Computed values

As measured, ZnS (phase not stated) has a thermal conductivity of 0.26 W/(cm K), or 26 W/(m K) (300 K) and a thermal conductivity of 27 W/(m K) (polycrystal, CVD, multispectral grade). As measured, ZnS (wurtzite, P63mc) has a thermal conductivity of 27 W/(m K) (in the basal plane). When wurtzite zinc sulfide (space group No. 186) is calculated with DFT-PBEsol, the lowest ω$_{opt}$(Γ) (< 0 if imaginary) is 66.87 cm-1, the κ$_l$,avg (300 K) is 40.80 W/m·K, the lattice thermal conductivity κ$_⊥$ (normal to c) at 300 K is 40.94 W/m·K, the c-axis κ$_{lat}$ at 300 K is 40.50 W/m·K and the direction-averaged lattice contribution to the thermal conductivity at 300 K with every element isotopically pure is 46.50 W/m·K. We ran PBE+U on NaInO2 (space group R-3m) (remark: doubtful) and found that its harmonic mean of the directional hole effective masses is 2.518 mₑ. We ran EAM (force field) on B2 MgAu (-0.8% strain applied along the [001] axis) and found that its lowest ω$_{opt}$(Γ) (< 0 if imaginary) is 252.5 cm-1. When trigonal CaMg$_2$As$_2$ (space group No. 164) (+1.5% equibiaxial strain in (0001), other strain components zero) is calculated with PBEsol+D3(BJ), the calculated bandgap is 1.08 eV. When tetragonal Ta$_2$RuAg (space group No. 139) is calculated with BLYP, the calculated bandgap is 0.00 eV. In the lab, Ti2AlC (P63/mmc) shows a resistivity of 22.6 μΩ cm (298 K, electrical conductivity). We ran DFT-r2SCAN on Ti$_2$AlC MAX phase and found that its 300 K lattice-scattering resistivity in the basal plane is 8.394 micro-ohm cm, its phonon contribution to the c-axis resistivity at 300 K is 32.24 micro-ohm cm, its dimensionless electron–phonon coupling λ$_{el}$-ph is 0.162 and its conduction-electron mean free path at 300 K is 15.69 nm. When trigonal YScInN$_3$ (space group No. 156) is calculated with LAK, the electron effective mass is 0.51 mₑ. In the lab, RbBr (Fm-3m) shows a shear modulus of 6.5 GPa (polycrystal, 298 K), a Young's modulus of 16.71 GPa (NaCl structure, polycrystal, 298 K, Voigt-Reuss-Hill average of single-crystal constants, from single-crystal elastic constants), a C11 of 38.6 GPa (at 4.2 K, on a single crystal), a C12 of 4.8 GPa (single crystal) and a C44 of 3.82 GPa. When rock-salt rubidium bromide (space group No. 225) is calculated with DFT-PBE, the Hill shear modulus is 6.35 GPa, the Young's modulus (Voigt–Reuss–Hill average) is 16.18 GPa, the elastic tensor component C$_{11}$ is 27.18 GPa, the elastic tensor component C$_{12}$ is 4.29 GPa and the elastic tensor component C$_{44}$ is 4.19 GPa.